DFT results

| formula | symmetry | system | measured | functional | remark | maximum zone-center phonon frequency (no LO-TO splitting) [cm⁻¹] |
|---|---|---|---|---|---|---|
| ordered InP₀.₅As₀.₅ | P-4m2 | +6.75% shear strain between [001] and [100] | - | GFN1-xTB (tight binding) | without LO-TO splitting | 333 |
| SbInSe₂Te | - | 2D sheet, +0.5% biaxial strain in its plane | - | DFT-PBEsol | without LO-TO splitting | 190 |
| PbGe2Se3 | P-3m1 | on the lattice of PbSn2Se3 | - | DFT-PBE | without LO-TO splitting | 147 |
| Ti₆VC₂N₅ | R3m | - | - | PET-OMat-S (machine-learned potential) | without LO-TO splitting | 690 |
| YIn₂AlN₄ | I4/mmm | at 8 GPa | - | MACE-MPA-0+D3(BJ) (machine-learned potential) | without LO-TO splitting | 561 |
| ThO2 | Fm-3m | +1% biaxial strain in the (001) plane | unstrained ThO2 (Fm-3m): highest zone-centre phonon = 465.7 cm⁻¹ (Raman) | PBEsol+D3(BJ)-ATM | without LO-TO splitting | 465 |
| Ta₃Si₅Ge₈ | Pmm2 | - | - | PET-MAD-S 1.6 (machine-learned potential) | without LO-TO splitting | 398 |
| Mg₃As₂ | Pn-3m | +2.4% biaxial strain in the (001) plane | - | DFT (LDA) | without LO-TO splitting | 369 |
| ordered Si₀.₅Ge₂.₅P₄ | Pm | - | - | PET-MAD-S 1.6 (machine-learned potential) | without LO-TO splitting | 507 |
| ZrHfO4 | P-4m2 | +2% biaxial strain in the (001) plane | - | optB88-vdW | without LO-TO splitting | 646 |
| half-Heusler ThNiSn | - | - | - | SevenNet-l3i5 (machine-learned potential) | without LO-TO splitting | 134 |
| Ba₂InNbO₆ | P4/mmm | - | - | SevenNet-l3i5 (machine-learned potential) | without LO-TO splitting | 712 |
| I-AuBr | - | - | - | r2SCAN+D3(BJ) | without LO-TO splitting | 240 |
| rutile SnO2 | P42/mnm | - | highest zone-centre phonon = 776 cm⁻¹ (rutile, single crystal, B2g, Raman) | DFT (LDA) | without LO-TO splitting | 744 |
| Ca₃P₂As₄I₄ | P3m1 | - | - | PET-OMAD-S (machine-learned potential) | doubtful: it relaxed to a cell whose proportions differ from the given one's by over 8%; without LO-TO splitting | 373 |
| La₂Ni₅Cu₅ | Amm2 | - | - | PET-OMat-S (machine-learned potential) | without LO-TO splitting | 291 |
| PtSb | P63/mmc | on the lattice of PtBi | - | MACE-MPA-0 (machine-learned potential) | without LO-TO splitting | 142 |
| K₂TiWO₆ | Amm2 | - | - | SevenNet-0 (machine-learned potential) | without LO-TO splitting | 791 |
| GaS | - | 2D sheet, +6% uniaxial strain in its plane, at right angles to a shortest lattice vector | - | DFT-PBEsol | without LO-TO splitting | 345 |
| ordered Ga₀.₈Al₀.₂As | I-4m2 | - | - | PET-MAD-S 1.6 (machine-learned potential) | without LO-TO splitting | 382 |
| SnS2 | Pa-3 | - | SnS2 (P-3m1): highest zone-centre phonon = 339 cm⁻¹ (single crystal, room-temperature far-infrared reflectivity) | DFT-PBE | without LO-TO splitting | 296 |
| rock-salt HfN | - | - | - | LAK | without LO-TO splitting | 488 |
| In4ScAlN6 | P3m1 | at 15 GPa | - | DFT-PBEsol | without LO-TO splitting | 814 |
| WSSe | P-6m2 | -3% biaxial strain in the (0001) plane, other dimensions held | WSSe (P3m1): highest zone-centre phonon = 422 cm⁻¹ (film, 1 layer, 10 K, Raman) | PBE+D3(BJ) | without LO-TO splitting | 439 |
| TiSiTe₂ | Pmm2 | - | - | DFT (LDA) | without LO-TO splitting | 275 |
| SiC | P6₃/mmc | -1% uniaxial strain along [11-20] | unstrained SiC (3C (zinc blende), F-43m): highest zone-centre phonon = 797.5 cm⁻¹ (292 K, FTIR reflectance) | non-SCC DFTB (tight binding) | without LO-TO splitting | 1037 |
| Fe₂Co₂Pt₃ | I4mm | - | - | PET-OMat-S (machine-learned potential) | without LO-TO splitting | 254 |
| Fe2CoMn | P4/mmm | - | - | DFT (LDA) | without LO-TO splitting | 226 |
| HgS | P63mc | +2.25% biaxial strain in the (0001) plane, other dimensions held | unstrained HgS (cinnabar, P3121): highest zone-centre phonon = 347.6 cm⁻¹ (powder, Raman spectroscopy) | DFT-PBEsol | without LO-TO splitting | 266 |
| Nb₂S₅ | Pbam | - | - | PET-MAD-S 1.6 (machine-learned potential) | without LO-TO splitting | 497 |
| Na₃PO₄ | I-42m | on the lattice of Na3VO4 | - | DFT (r2SCAN) | without LO-TO splitting | 972 |
| wurtz-stannite Li₂CdSnS₄ | - | +3.6% biaxial strain in the (001) plane, other dimensions held | - | DFT-PBEsol | without LO-TO splitting | 359 |